DFT results

When V_Te^{0} in Zn2SeTe (No. 156) (cell size N_atoms = 36) is calculated with PBE, the calculated widest gap near the Fermi level is 0.783 eV and the calculated gap between filled and empty levels is 0.783 eV. Experimentally, undoped ZnSe0.5Te0.5 (alloy, F-43m) has a band gap of 2.12 eV. We ran HSE06@PBE on Zn3S2Se (No. 156) and found that its calculated widest gap near the Fermi level is 2.502 eV and its calculated gap between filled and empty levels is 2.502 eV. When Sb4SeTe5 (No. 2) is calculated with PBE0@PBE (remark: doubtful), the calculated widest gap near the Fermi level is 0.364 eV and the calculated gap between filled and empty levels is 0.364 eV. We ran PBE+D3(BJ) on Nb_Mo in WMoSSe3 (No. 156) (on 1 of 4 sublattice sites) and found that its calculated widest gap near the Fermi level is 0.596 eV and its calculated gap between filled and empty levels is 0.000 eV. When V_Nb^{0} in NbO2 (niobium(IV) oxide) (No. 88) (cell size N_atoms = 24) is calculated with PBE, the calculated widest gap near the Fermi level is 1.571 eV and the calculated gap between filled and empty levels is 0.000 eV. When NbO2 (distorted rutile (tetragonal), I41/a) is measured, the band gap is 0.76 eV (film, 300 K, spectroscopic ellipsometry and absorption spectroscopy). When In2SeS (No. 160) is calculated with revPBE+D3(BJ), the calculated widest gap near the Fermi level is 0.559 eV and the calculated gap between filled and empty levels is 0.559 eV. We ran HSE06@PBE on AlIn2Ga2P5 (No. 119) and found that its calculated widest gap near the Fermi level is 1.842 eV and its calculated gap between filled and empty levels is 1.842 eV. When Cl_O (site 2 of 2) in BaSr2Ti3O9 (No. 164) (on 1 of 18 sublattice sites) is calculated with AM05+U, the calculated widest gap near the Fermi level is 2.003 eV and the calculated gap between filled and empty levels is 0.000 eV. We ran r²SCAN on Bi_Hf (site 1 of 2) in Hf3ZrO8 (No. 25) (on 1 of 6 sublattice sites) and found that its calculated widest gap near the Fermi level is 3.456 eV and its calculated gap between filled and empty levels is 0.260 eV. We ran PBE+D3(BJ) on a neutral Cd-on-S antisite in Lu2CdS4 (Fd-3m) (28-atom cell) and found that its calculated widest gap near the Fermi level is 1.384 eV and its calculated gap between filled and empty levels is 0.000 eV. Experiment gives undoped Lu2CdS4 (Fd-3m) a band gap of 2.5 eV (powder, 300 K, optical). We ran r²SCAN on V_Cr^{0} in CrO3 (chromic anhydride) (No. 40) (cell size N_atoms = 32) and found that its calculated widest gap near the Fermi level is 1.181 eV and its calculated gap between filled and empty levels is 0.897 eV. As measured, undoped CrO3 (Ama2) has an optical gap of 2.0 eV (crystalline). When As_P^{0} (next to 4 Al) in Al7GaP4As4 (No. 25) (cell size N_atoms = 32) is calculated with rSCAN (remark: doubtful), the calculated widest gap near the Fermi level is 1.616 eV.